DFT results

Crystal  Symmetry  Case  Functional  Remark  Result  measured
Ru4Al3Sn  Pmmm, #47  -  r²SCAN  -  average volume per atom 14 Å³ per atom  -
BeCdSe2  P-4m2, #115  -  PET-OMat-S+D3(BJ) (machine-learned potential)  -  average volume per atom 22 Å³ per atom  -
Mg2TiO4  Pbam, #55  -  PET-MAD-S 1.6 (machine-learned potential)  -  ΔE (vs. Fd-3m phase) 65.97 meV atom⁻¹  -
SrSiN2  Cmce, #64  -  LAK  -  calculated band gap 3.3 eV  SrSiN2 (P21/c): band gap 4.2 eV (powder, diffuse reflectance)
Hf2CoCuGe2  P3m1  -  MACE-MPA-0 (machine-learned potential)  -  elastic tensor component C44 90.58 GPa; polycrystalline Poisson's ratio ν (Hill average) 0.274; longitudinal acoustic velocity (polycrystalline average) 4.807 km/s; aggregate shear-wave velocity VS 2.681 km/s; elastic Debye temperature θD 353.0 K  -
LaPtGa  P63/mmc  -  SevenNet-l3i5 (machine-learned potential)  -  elastic tensor component C44 16.46 GPa; polycrystalline Poisson's ratio ν (Hill average) 0.413; longitudinal acoustic velocity (polycrystalline average) 3.194 km/s; aggregate shear-wave velocity VS 1.228 km/s; elastic Debye temperature θD 146.0 K  -
CuAu-ordered AgInSe2  -  -  PBEsol  -  lowest zone-center optical phonon frequency (negative if imaginary) 32.14 cm^-1  -
CdHg3ZnSe5  R3m  -  optB88-vdW  -  average volume per atom 29 Å³ per atom  -
Cu2Ge  Fm-3m, #225  -  PBEsol  -  formation energy from the elements 0.1 eV per atom  -
Ca3Al  P-6m2  -  r²SCAN  -  volumetric mass density 1.694 g/cm^3; average nearest-neighbour interatomic distance 3.373 Å; lattice parameter a 3.824 Å; c 11.40 Å; mean distance d_avg of the 12 nearest atoms from the Al site 3.523 Å  Ca3Al (amorphous): density 1.8 g/cm³
Y2ZrAs3  I4/mmm, #139  -  PET-OMAD-S (machine-learned potential)  -  elastic tensor component C44 35.24 GPa; polycrystalline Poisson's ratio ν (Hill average) 0.258; longitudinal acoustic velocity (polycrystalline average) 5.166 km/s; aggregate shear-wave velocity VS 2.950 km/s; elastic Debye temperature θD 347.8 K  -
ZrCu2Ga  Fm-3m, #225  -  PBEsol  -  density of states within about 0.2 eV of the Fermi energy 0.296 states/eV per atom; Fermi velocity averaged over the Fermi surface 7.495 10⁵ m/s; modulus of rigidity (Hill average) 41.09 GPa; isotropic Young's modulus in the Voigt–Reuss–Hill (VRH) scheme 112.6 GPa; direction-averaged Drude plasma frequency 5.443 eV; directionally averaged resistivity–mean free path product 12.19 10⁻¹⁶ Ω m²  -
CdMg3ZnS2Te3  Cm, #8  -2.4% biaxial strain in (001), no Poisson relaxation  r²SCAN  -  lowest zone-center optical phonon frequency (negative if imaginary) 40.75 cm^-1; one-third of the trace of the high-frequency dielectric tensor 5.447; long-wavelength index of refraction (isotropic average) 2.334  -
BaMgIn3  I-4m2, #119  (001) biaxial strain, ε = -1%  SevenNet-0 (machine-learned potential)  without LO-TO splitting  highest phonon wavenumber at q = 0 (without LO–TO splitting) 167 cm^-1  -
WAg8  I4/mmm, #139  -  HSE06  -  calculated band gap 0.0 eV  -
CaSn2  P2_1/m, #11  -  rev-vdW-DF2  -  calculated band gap 0.0 eV  -
Au3VTe4  P-43m, #215  -  PBEsol  doubtful  static dielectric constant 16  -
Al2Se5  I4/m, #87  -  r²SCAN  without LO-TO splitting  highest phonon wavenumber at q = 0 (without LO–TO splitting) 416 cm^-1  -
Ta4W  R-3m, #166  [11-20] axis strained uniaxially by -3%  SOGGA  -  calculated band gap 0.0 eV  -
AgCuGa2Se2Te2  C2, #5  -  HSE06  -  calculated band gap 1.2 eV  -
ZrPd2Au  I4/mmm, #139  -  PBEsol  -  bulk modulus B 189 GPa  -
MgNi4Sb  F-43m, #216  -  PET-OMat-S (machine-learned potential)  -  modulus of rigidity (Hill average) 45.78 GPa; isotropic Young's modulus in the Voigt–Reuss–Hill (VRH) scheme 122.6 GPa; elastic tensor component C11 173.2 GPa; elastic tensor component C12 103.6 GPa; elastic tensor component C44 54.98 GPa; polycrystalline Poisson's ratio ν (Hill average) 0.339  -
N  Immm  -  r²SCAN+D3(BJ)  -  calculated band gap 7.6 eV  N2 (Pa-3): optical gap 8.5 eV (film, 6 K, VUV absorption)
Ag2ZnPbTe4  I-42m, #121  -  r²SCAN  without LO-TO splitting  highest phonon wavenumber at q = 0 (without LO–TO splitting) 177 cm^-1  -
LaGdY2Bi2  C2/m, #12  -  HISS  -  total magnetic moment per atom 1.5 Bohr magnetons per atom  -
LaWN3  P21/m  -  PET-OMAD-S (machine-learned potential)  doubtful: it relaxed to a cell whose proportions differ from the given one's by over 8%  formation energy from the elements -0.9 eV per atom  -
In2Ga3As4P  I-4m2  -  r²SCAN  -  average electron effective mass 0.04 mₑ  -
Ba2Lu2O5  Ima2, #46  -  HSE06  -  lattice parameter a 16.54 Å; lattice parameter b 6.326 Å; c 6.144 Å; volumetric mass density 7.280 g/cm^3; average nearest-neighbour interatomic distance 2.251 Å; average distance d_avg from Lu to the 4 nearest atoms 2.153 Å  -
Cu2InGaSe2S2  Fmm2  -  r²SCAN+rVV10  -  average volume per atom 21 Å³ per atom  -
TiAuZn4  P6/mmm, #191  at the lattice parameters of ZrAuZn4  LDA  -  density of states within about 0.2 eV of the Fermi energy 0.513 states/eV per atom  -
Hf2ZnGa3  R-3m  -  PBEsol  -  elastic tensor component C33 259.5 GPa; elastic tensor component C44 88.84 GPa; direction-averaged Drude plasma frequency 3.059 eV; ħω_p,ab 3.145 eV; unscreened plasma frequency along c 2.879 eV; directionally averaged resistivity–mean free path product 21.86 10⁻¹⁶ Ω m²  -
AuCu2Zn  P4/mmm, #123  -  PBEsol  -  resistivity ρ at 300 K 5 μΩ cm  -